## ordered MoS0.5Se1.5 (space group No. 156), substitutional Sb impurity at the Se site (site 2 of 3), 1 in 12
HSE06 results
remark: doubtful: the k-mesh, or the interpolation on it, may be too coarse
total spin magnetic moment of the cell: 0.500 Bohr magnetons
maximum site-projected spin moment: 0.080 Bohr magnetons

## (001) Ta2NbSi6 surface (space group No. 21), 19.8 Å film
GGA-PBEsol results
work function Φ: 4.29 eV

## In5GaTe6, sheet
AM05 results
average electron effective mass: 0.15 m_0

## InGa2AlO6 (space group No. 146)
mBJ results
computed maximum bandgap in the neighbourhood of the Fermi energy: 4.304 eV
computed E_gap (HOMO-LUMO): 4.304 eV

## wurtzite InP
GGA-PBE results
lattice parameter along the a axis: 4.198 angstrom
lattice constant c: 6.888 angstrom
calculated density: 4.606 g/cm3
average distance from each atom to its closest neighbor: 2.573 angstrom
minimum interatomic distance: 2.573 angstrom
measured: InP (F-43m): density 4.8 g/cm³ (given as specific gravity); InP (P63mc): a = 4.142, c = 6.801 Å (nanostructure, X-ray diffraction)

## SnGeSi2O8 (space group Cmmm), neutral Si vacancy, 24-atom cell, from the pure elements
r²SCAN results
remark: doubtful: it includes the strain energy of another functional's geometry
formation energy: 13.94 eV

## HfAu2 (space group No. 139), substitutional Al impurity at the Hf site, 1 in 9
PET-OMat-S (machine-learned potential) results
substitutional energy: 0.64 eV

## NaLiNb2O6 (space group No. 146), substitutional Mg impurity at the Li site, 1 in 4
GGA-PBE results
lattice parameter along the a axis: 5.390 angstrom
lattice constant c: 14.00 angstrom
average bond length at the dopant site (6 nearest neighbors): 2.172 angstrom
relative variation of the volume per atom: -0.550 %

## (110) tetragonal AgInSe2 surface, 10.9 Å film
PBE+D3(BJ) results
remark: doubtful: it includes the strain energy of another functional's geometry
surface energy σ: 0.45 J/m²

## Ge2SiN4 (space group No. 9), substitutional In impurity at the Ge site (site 1 of 2), 1 in 8
GGA-PBE results
remark: doubtful
substitutional energy: 1.99 eV

## SiSb2O7 (space group No. 176)
r²SCAN results
computed band gap: 2.56 eV

## HfGeSi4N8 (space group No. 6)
GFN1-xTB (tight binding) results
remark: doubtful
directionally averaged hole effective mass (harmonic mean): 3.603 m_0

## ZnCdSn2O6 (space group No. 146)
GGA-PBE results
shear modulus (VRH average): 37.52 GPa
modulus of elasticity (Hill average): 102.6 GPa
highest Γ-point phonon frequency of the simulation cell: 579.6 cm^-1
ΔH_mix relative to CdSnO3 (R-3) and ZnSnO3 (R-3): 9.282 meV atom⁻¹
Poisson's ratio (Hill): 0.367
aggregate compressional wave velocity V_P: 5.176 km/s

## SnPbSe2 (space group No. 123)
r2SCAN+SOC results
volume: 28.3 Å³/atom

## Ge3Sn3N8 (space group Pm), Al substituting for Ge (site 1 of 3), 1 in 6
GGA-PBE results
remark: doubtful
total spin magnetic moment of the cell: 0.356 Bohr magnetons
maximum site-projected spin moment: 0.088 Bohr magnetons

## NaPb (space group No. 123)
GGA-PBEsol results
DOS within ~0.2 eV of E_F: 0.443 states/eV per atom
average Fermi velocity: 10.67 10⁵ m/s

## RbLaS2 (space group R-3m), (11-20) surface, 8.5 Å film
HSE06 results
computed E_g (direct): 3.476 eV

## ordered In0.5Al0.5N (space group No. 156), neutral vacancy on the Al sublattice, 36-atom cell, from the pure elements
GGA-PBEsol results
formation energy: 8.73 eV

## Sn3PtSe4S4 (space group No. 12)
PET-OMat-S (machine-learned potential) results
formation energy: -0.38 eV atom⁻¹

## Hf4CN3 (space group No. 166), neutral vacancy on the Hf sublattice (next to 6 N), 32-atom cell
r²SCAN results
DOS within ~0.4 eV of E_F: 0.222 states/eV per atom

## (001) orthorhombic Ca2Sn surface, 14.4 Å film
GGA-PBE results
work function Φ: 3.20 eV

## VSe2 (space group P-3m1)
optB88-vdW results
DOS within ~0.2 eV of E_F: 0.809 states/eV per atom
average Fermi velocity: 2.982 10⁵ m/s
maximum site-projected spin moment: 0.001 Bohr magnetons

## InGa2Al3N6 (space group No. 156), substitutional Ge impurity at the Ga site (site 1 of 2), 1 in 6
GGA-PBEsol results
lattice parameter along the a axis: 3.196 angstrom
lattice constant c: 15.79 angstrom
average bond length at the dopant site (4 nearest neighbors): 1.898 angstrom
relative variation of the volume per atom: 0.762 %

## (001) RhO2 surface (space group No. 136), 7.7 Å film
GGA-PBE results
work function Φ: 5.28 eV

## (110) PtNiSi surface (space group No. 216), 9.7 Å film
GGA-PBEsol results
average distance from each atom to its closest neighbor: 2.342 angstrom
height difference between the highest and lowest nuclei in the film: 7.862 angstrom
minimum interatomic distance: 2.300 angstrom

## 4H-NbSe2 (space group No. 187)
PBE+D3(BJ) results
lattice parameter along the a axis: 3.421 angstrom
lattice constant c: 24.44 angstrom
calculated density: 6.726 g/cm3
average distance from each atom to its closest neighbor: 2.589 angstrom
average layer-to-layer distance: 6.110 angstrom
measured: a = 3.48, c = 25.45 Å (diffraction), density 6.28 g/cm³ (layered hexagonal)

## FeCoB2 (space group No. 11)
PET-OMat-S (machine-learned potential) results
shear modulus (VRH average): 144.3 GPa
modulus of elasticity (Hill average): 369.4 GPa

## Ba2ZrSnO6 (space group No. 87), neutral Cu interstitial defect, 30-atom cell, from the pure elements
PET-OMat-S (machine-learned potential) results
formation energy: 4.21 eV

## CrO3 (space group No. 40)
LDA+U results
computed band gap: 1.80 eV
measured: optical gap 2.0 eV

## Ba2TiSnO6 (space group No. 225)
PBE+U results
volume: 13.9 Å³/atom

## Ni2SbTe2 (space group No. 194)
rev-vdW-DF2 results
DOS within ~0.4 eV of E_F: 0.540 states/eV per atom

## CaPb3 (space group No. 221)
r²SCAN results
volume: 29.8 Å³/atom
measured: volume 29.25 Å³/atom (diffraction)